Simulation summary

Formula & Symmetry & Case & Method & Remark & Result & lab value \\
\hline
MgAl2SiO6 & P-6m2, hexagonal & at 3 gigapascals & rigid-ion Morse (force field) & - & average volume per atom 9 A^3/atom & - \\
chromium triiodide & - & nanosheet & PBEsol & - & maximum local spin moment 2.921 μB & - \\
MoCr3O8 & P2/m, monoclinic & uniaxially strained by -1.6% along [001] & PBEsol & - & first-shell Mo bond distance (max.) 1.997 Å; ⟨ε_⊥⟩ 0.594 % & - \\
ilmenite-type LiAsO3 & R-3 & +0.8% biaxial strain in the (0001) plane & HSE06@PBE & - & calculated energy band gap 5.3 eV & - \\
Zr4Al2CN & P-3m1 & -1.2% biaxial strain in the (0001) plane & PET-OMAD-S (machine-learned potential) & - & strain energy 3.825 meV/atom; average in-plane stress (σ_xx + σ_yy)/2 (tensile > 0) -3.163 GPa & - \\
SbGaPAs & R3m, rhombohedral & - & PET-MAD-S 1.6 (machine-learned potential) & - & second-order elastic constant C11 103.6 GPa; second-order elastic constant C12 27.66 GPa; second-order elastic constant C13 5.41 GPa; second-order elastic constant C33 31.38 GPa; second-order elastic constant C44 -2.40 GPa & - \\
ordered Ga0.25Al0.75N & Cm, monoclinic & under biaxial strain of -0.5% in the (001) plane & r2SCAN & - & hole effective mass m_h* harmonically averaged over directions 0.694 m0 & - \\
tetratantalum hafnium pentacarbide & Immm, orthorhombic & uniaxially strained by +1% along [001] & r2SCAN & - & lattice parameter a 3.168 Å; unit-cell parameter b 4.495 Å; unit-cell edge length c 16.05 Å; density 13.99 g/cm³; mean distance to the closest neighbouring atom 2.240 Å; distance from carbon to the closest atom in its first coordination shell 2.236 Å & - \\
LuCdSn & F-43m, cubic & - & PBEsol & - & formation enthalpy -0.2 eV per atom & - \\
ordered Ga2Sb0.5P1.5As & Cm, monoclinic & under biaxial strain of +2% in the (001) plane & PBEsol+D3(BJ) & doubtful: the gap is so narrow that the bands may be crossed or inverted & calculated smallest valence-to-conduction band gap at the same k-point 0.499 eV & - \\
tetragonal PbTiO3 & P4mm & - & r2SCAN & - & low-frequency dielectric constant 40 & static permittivity = 200 (ceramic, approximate) \\
Pb3ZrNb2O9 & Cmm2, orthorhombic & - & PBE & - & mean density of states in a window of roughly ±0.4 eV centred on E_F 0.287 states/eV per atom & - \\
SrPbSn2O6 & Pmm2 & - & PBE+D3(BJ) & - & average electron effective mass 0.22 m0 & - \\
CoPt2Si6 & Immm, orthorhombic & - & MACE-MPA-0 (machine-learned potential) & - & G_Hill 29.72 GPa; VRH-averaged elastic modulus E 83.62 GPa & - \\
Sn5Si3 & P-43m & on the lattice of Sn5Ge3 & PBEsol & - & B_0 44 GPa & - \\
TiNbCN & R3m, rhombohedral & - & r2SCAN & doubtful: it includes the strain energy of another functional's geometry & formation enthalpy -1.3 eV per atom & - \\
nickel oxide & Fm-3m, cubic & under biaxial strain of +1.2% in the (001) plane & PBE & not the ground state; doubtful & net magnetization 0.8 μB per atom & - \\
rock-salt YS & Fm-3m & at 3 GPa & PBEsol & - & mean density of states in a window of roughly ±0.2 eV centred on E_F 0.423 states/eV per atom; average v_F 9.277 10⁵ m/s; melting point 2934 K & YS (Fm-3m) at ambient pressure: melting point = 2333 K (quoted from Samsonov's handbook) \\
Au2CuInSn & P3m1, trigonal & (11-20)-plane biaxial strain: -4.5%, cell clamped out of plane & PBE & - & mean density of states in a window of roughly ±0.2 eV centred on E_F 0.293 states/eV per atom; strain energy 48.92 meV/atom; average in-plane stress (σ_xx + σ_yy)/2 (tensile > 0) -9.646 GPa & - \\
TiReS3Se & P3m1 & -3% biaxial strain in the (0001) plane & LDA & - & net magnetization 0.0 μB per atom & - \\
PtSnS & P2_13, cubic & applied [110]–[001] shear of +3.38% & HSE06@PBE & - & calculated smallest valence-to-conduction band gap at the same k-point 1.169 eV & - \\
Rb2ZnPtCl6 & P-3m1 & - & r2SCAN & - & density 4.144 g/cm³; mean distance to the closest neighbouring atom 2.686 Å; lattice parameter a 6.991 Å; unit-cell edge length c 6.098 Å; average nearest-neighbor distance at the 6-coordinate Pt site 2.527 Å & - \\
Li2NbBiS6 & R-3, rhombohedral & - & PBEsol & - & average volume per atom 21 A^3/atom & - \\
cubic vacancy-ordered double perovskite rubidium hexaiodostannate & - & - & HSE06@PBE & - & calculated smallest valence-to-conduction band gap at the same k-point 0.814 eV & - \\
Ge2SbAsTe5 & P3m1, trigonal & - & rev-vdW-DF2 & - & average volume per atom 29 A^3/atom & - \\
VPbO4 & Cmmm, orthorhombic & at the lattice parameters of VSnO4 & PBEsol & - & net magnetization 0.2 μB per atom & - \\
YSc2GaN4 & P4/mmm, tetragonal & - & MACE-MPA-0 (machine-learned potential) & - & second-order elastic constant C44 103.9 GPa; VRH Poisson's ratio 0.246; longitudinal wave velocity of the polycrystalline aggregate 7.902 km/s; transverse sound velocity v_t of the polycrystalline aggregate 4.586 km/s; Debye characteristic temperature from elastic data 658.7 K & - \\
Mg2ZnO3 & P-3m1, trigonal & - & PBE & - & lattice parameter a 3.028 Å; unit-cell edge length c 7.394 Å; density 4.581 g/cm³; mean distance to the closest neighbouring atom 2.128 Å; distance from zinc to the closest atom in its first coordination shell 2.167 Å; first-shell Zn bond distance (max.) 2.167 Å & - \\
K2V2O5F2 & C2/c, monoclinic & - & PBE+U & - & maximum local spin moment 0.000 μB & - \\
ordered W0.5Mo0.5PAs & Cm, monoclinic & uniaxially strained by +2% along [001] & AM05 & - & mean density of states in a window of roughly ±0.2 eV centred on E_F 0.191 states/eV per atom & - \\
MnFeNi6 & P4/mmm, tetragonal & under biaxial strain of +0.5% in the (100) plane & MACE-MPA-0 (machine-learned potential) & - & average volume per atom 11 A^3/atom & - \\
Mg5Co9P7 & P-6, hexagonal & - & LDA & - & mean density of states in a window of roughly ±0.4 eV centred on E_F 0.631 states/eV per atom & - \\